First-principles data

HSEsol run on CaO2 (Immm), (001) surface, 13.7 Å film finished: ionization potential = 4.89 eV
PBEsol run on ScFe₆Ge₆ (#191) (remark: not the ground state) finished: density of states N(E) averaged over approximately E_F ± 0.4 eV = 0.907 states/eV per atom, spin polarization around the Fermi energy = -41.00 %, maximum local spin moment = 1.355 μB; vs measured: ordered moment = 1.52 μB (for Fe, 2 K, powder neutron diffraction)